Calculated properties

r²SCAN run on Sr2HfGeO6 [I4122] finished: average volume per atom = 12.4 Å^3/atom
r²SCANh run on Cs3(TeO3)Cl [P3m1, #156] finished: average volume per atom = 34.0 Å^3/atom
r²SCAN+rVV10 run on MnSb2Se5 [P1] finished: average volume per atom = 25.7 Å^3/atom
r²SCAN+rVV10 run on Y2FeS5 [P21/c, #14] finished: average volume per atom = 21.1 Å^3/atom
r²SCAN+U run on Y2FeMoO6 [P21/c, #14] finished: average volume per atom = 11.8 Å^3/atom
r²SCAN+U run on MnGaBO5 [P21/c, #14] finished: average volume per atom = 8.9 Å^3/atom
r²SCAN+U run on Ac2CuFeO6 [R-3, #148] finished: average volume per atom = 12.3 Å^3/atom
r²SCAN run on Nb28V2Si5 [C2/m, #12], NSP calculation finished: average volume per atom = 17.2 Å^3/atom
r²SCAN run on Mn2BeAs2 [P42/nmc] finished: average volume per atom = 17.9 Å^3/atom
r²SCAN run on Ti6IrCu [P-4m2] finished: average volume per atom = 15.5 Å^3/atom
r²SCAN run on YInW2N6 [I-4m2, #119] finished: average volume per atom = 14.2 Å^3/atom
r²SCAN+rVV10 run on SnSb2Se3S [Immm, #71] finished: average volume per atom = 26.0 Å^3/atom
r²SCAN run on Mo9Si [P2/m, #10] finished: average volume per atom = 15.4 Å^3/atom
r²SCAN run on RuIrO3 [P-1, #2] finished: average volume per atom = 11.0 Å^3/atom
r²SCAN+rVV10 run on YNiTiS5 [Cm, #8] finished: average volume per atom = 19.4 Å^3/atom
r²SCAN+rVV10 run on YMoSe3 [C2/m, #12] finished: average volume per atom = 23.6 Å^3/atom
r²SCAN+U+rVV10 run on GeW2O7 [P21] finished: average volume per atom = 10.9 Å^3/atom
r²SCAN run on PdTiO4 [I41md, #109], NSP calculation finished: average volume per atom = 10.6 Å^3/atom
r²SCAN run on CaAg4MgO4 [C2221, #20] finished: average volume per atom = 15.7 Å^3/atom
r²SCAN+U run on RuV2O6 [Pc] finished: average volume per atom = 10.1 Å^3/atom
r²SCAN+rVV10 run on Sr3ZrSe5 [C2/m, #12] finished: average volume per atom = 31.5 Å^3/atom
r²SCAN+rVV10 run on WSe3 [P21], no spin finished: average volume per atom = 23.4 Å^3/atom
r²SCAN run on D022-TiGa3 [I4/mmm, #139], NSP calculation finished: average volume per atom = 15.4 Å^3/atom [measured: TiGa3 (I4/mmm): volume = 15.67 Å³/atom (diffraction)]
r²SCAN run on Ca3TiO5 [P21, #4], NSP calculation finished: average volume per atom = 13.3 Å^3/atom